sodium manganese trichloride (space group R$\bar{3}$), neutral native Cl interstitial (Cl$_\text{i}$), supercell of 30 atoms by DFT-HSE06 -> calculated largest gap near E$_F$ 2.299 eV, calculated HOMO-LUMO gap 0.494 eV, M$_{tot}$ per cell 29 Bohr magnetons, maximum spin magnetic moment on a single atom 4.581 Bohr magnetons
Ba2CdH6 (space group I4/mmm) by GW (G₀W₀@HSE06) -> calculated largest gap near E$_F$ 2.516 eV, calculated HOMO-LUMO gap 2.516 eV
Cd₄SSeTe₂ (space group I4̄2m), point defect Po_{S}, site fraction 1/4 by DFT-HSE06 -> calculated largest gap near E$_F$ 1.220 eV, calculated HOMO-LUMO gap 1.220 eV
SnMo$_2$S$_6$ (space group P3m1) by DFT-HSE06 -> calculated largest gap near E$_F$ 0.603 eV, calculated HOMO-LUMO gap 0.603 eV
Zn$_5$Cd$_2$Te$_7$ (space group R3m), Tl-on-Cd substitution (Tl$_\text{Cd}$) (site 1 of 2), substitution level 1/6 by DFT-HSE06 -> calculated largest gap near E$_F$ 0.730 eV, calculated HOMO-LUMO gap 0.301 eV, M$_{tot}$ per cell 1 Bohr magnetons, maximum spin magnetic moment on a single atom 0.181 Bohr magnetons
Cs2PdI2Cl4 (space group I4/mmm) by DD-r²SCANH -> calculated largest gap near E$_F$ 1.694 eV, calculated HOMO-LUMO gap 1.694 eV
H$_3$OBr (space group R3m) by CAM-B3LYP -> calculated largest gap near E$_F$ 8.468 eV, calculated HOMO-LUMO gap 8.468 eV
InZn$_3$AgS$_5$ (space group P1), Sb-on-S substitution (Sb$_\text{S}$) (site 2 of 10), substitution level 1/20 by HSEsol -> calculated largest gap near E$_F$ 1.110 eV, calculated HOMO-LUMO gap 1.110 eV, M$_{tot}$ per cell 1 Bohr magnetons, maximum spin magnetic moment on a single atom 0.429 Bohr magnetons
ZrCl$_2$I$_2$ (space group P2/c), neutral Cl vacancy (V$_\text{Cl}$), supercell of 30 atoms by DFT (LDA) -> calculated largest gap near E$_F$ 1.712 eV, calculated HOMO-LUMO gap 0.163 eV
AlZnSiN$_3$ (space group P1) by DD-r²SCANH -> calculated largest gap near E$_F$ 5.570 eV, calculated HOMO-LUMO gap 5.570 eV
zinc telluride (space group F$\bar{4}$3m), Ga-on-Zn substitution (Ga$_\text{Zn}$), 3.7% Ga substitution by DD-RSH-CAM (remark: doubtful: the k-mesh, or the interpolation on it, may be too coarse) -> calculated largest gap near E$_F$ 1.333 eV, M$_{tot}$ per cell 1 Bohr magnetons, maximum spin magnetic moment on a single atom 0.260 Bohr magnetons [observed: undoped ZnTe (sphalerite, F-43m): band gap 2.2 eV]
Bi$_2$Ag$_3$Rb$_2$Cs (space group R$\bar{3}$m) by HSE12s -> calculated largest gap near E$_F$ 1.464 eV, calculated HOMO-LUMO gap 1.464 eV
Pb4SSeTe2 (space group P2/m), neutral Pb vacancy (next to 1 S, 2 Se and 3 Te), 32-atom cell by DFT-HSE06 -> calculated largest gap near E$_F$ 1.019 eV, calculated HOMO-LUMO gap 0.000 eV
Pb2SeTe (space group R3m) by DFT (LDA) -> calculated largest gap near E$_F$ 0.967 eV, calculated HOMO-LUMO gap 0.967 eV [observed: PbSe0.5Te0.5 (alloy, Fm-3m): band gap 0.3 eV (300 K, optical gap)]
La2YIn3Te6 (space group C2/m), neutral In vacancy (site 1 of 2), 36-atom cell by DFT-HSE06 -> calculated largest gap near E$_F$ 0.750 eV, calculated HOMO-LUMO gap 0.000 eV
calcium hexafluorosilicate (space group R$\bar{3}$), neutral Ca vacancy (V$_\text{Ca}$), supercell of 32 atoms by DD-r²SCANH (remark: doubtful: the run may have ended in a false, metastable or unconverged electronic or spin state) -> calculated largest gap near E$_F$ 10.22 eV, calculated HOMO-LUMO gap 0.000 eV, maximum spin magnetic moment on a single atom 0.260 Bohr magnetons
CoLaPoO$_6$ (space group P312), neutral O vacancy (V$_\text{O}$), supercell of 27 atoms by DFT-PBEsol (remark: doubtful) -> calculated largest gap near E$_F$ 0.589 eV
wurtzite indium nitride, Li-on-In substitution (Li$_\text{In}$), substitution level 1/18 by DFT-r2SCAN (remark: doubtful) -> calculated largest gap near E$_F$ 0.307 eV [observed: undoped InN (P63mc): band gap 0.7 eV (photoluminescence)]
Cd2GeSe4 (space group I-4), As substituting for Se, 1 in 20 by DFT-r2SCAN -> calculated largest gap near E$_F$ 0.784 eV, calculated HOMO-LUMO gap 0.784 eV
Sc3In2AlN6 (space group P-3m1), neutral Al-on-Sc antisite (site 1 of 2), 36-atom cell by DD-RSH-CAM -> calculated largest gap near E$_F$ 3.148 eV, calculated HOMO-LUMO gap 3.148 eV
CaCu2GeS4 (space group I-42m), Se substituting for S, 1 in 16 by DFT-HSE06 -> calculated largest gap near E$_F$ 2.350 eV, calculated HOMO-LUMO gap 2.350 eV
Cd$_6$MgS$_3$Te$_4$ (space group R3m), neutral Te-on-S antisite (Te$_\text{S}$) (site 1 of 3), supercell of 42 atoms by HISS -> calculated largest gap near E$_F$ 1.319 eV, calculated HOMO-LUMO gap 1.319 eV
In$_4$P$_3$As (space group P3m1), neutral In vacancy (V$_\text{In}$) (site 4 of 4), supercell of 32 atoms by DFT-HSE06 -> calculated largest gap near E$_F$ 0.903 eV, calculated HOMO-LUMO gap 0.000 eV
Cr$_2$GaRbO$_8$ (space group C2/m), Ca-on-Rb substitution (Ca$_\text{Rb}$), substitution level 1/4 by DFT-HSE06 -> calculated largest gap near E$_F$ 2.467 eV, calculated HOMO-LUMO gap 0.460 eV, M$_{tot}$ per cell 1 Bohr magnetons, maximum spin magnetic moment on a single atom 0.469 Bohr magnetons
AlB$_4$P$_3$As$_2$ (space group R3m), O-on-P substitution (O$_\text{P}$) (site 1 of 3), substitution level 1/12 by DFT-HSE06 -> calculated largest gap near E$_F$ 1.012 eV, calculated HOMO-LUMO gap 0.000 eV
thortveitite (scandium disilicate), Ta-on-Sc substitution (Ta$_\text{Sc}$), substitution level 1/6 by DFT-HSE06 -> calculated largest gap near E$_F$ 4.486 eV, calculated HOMO-LUMO gap 1.393 eV, M$_{tot}$ per cell 2 Bohr magnetons, maximum spin magnetic moment on a single atom 1.019 Bohr magnetons
HfBaN$_2$ (space group P4/nmm), Si-on-N substitution (Si$_\text{N}$) (6-fold site), substitution level 1/16 by r²SCAN50 -> calculated largest gap near E$_F$ 1.205 eV, calculated HOMO-LUMO gap 0.000 eV, M$_{tot}$ per cell 1 Bohr magnetons, maximum spin magnetic moment on a single atom 0.411 Bohr magnetons [observed: undoped HfBaN2 (P4/nmm): band gap 2.17 eV (polycrystal, optical absorption edge)]
Sc4InAlN6 (space group Pm), neutral Sc vacancy (site 1 of 4), 24-atom cell by optB88-vdW -> calculated largest gap near E$_F$ 1.430 eV, calculated HOMO-LUMO gap 0.000 eV
AlGa$_3$B$_4$N$_8$ (space group P3m1), Si-on-B substitution (Si$_\text{B}$) (site 2 of 4), 25% Si substitution by TASK (remark: doubtful) -> calculated largest gap near E$_F$ 2.235 eV
ZnMg$_6$CaO$_8$ (space group P4/mmm), neutral O vacancy (V$_\text{O}$) (next to 2 Ca, 2 Mg and 2 Zn), supercell of 32 atoms by vdW-DF3-opt2 -> calculated largest gap near E$_F$ 1.164 eV, calculated HOMO-LUMO gap 0.852 eV
Ca2ZrO4 (space group Pbam), P substituting for O (5-fold site), 1 in 16 by r²SCAN+rVV10 -> calculated largest gap near E$_F$ 1.663 eV, calculated HOMO-LUMO gap 0.793 eV
HfCuKS$_3$ (space group Cmcm) by EV93 -> calculated largest gap near E$_F$ 0.974 eV, calculated HOMO-LUMO gap 0.974 eV [observed: optical gap 1.7 eV (roughly, at an unstated temperature, by diffuse reflectance, on a powder)]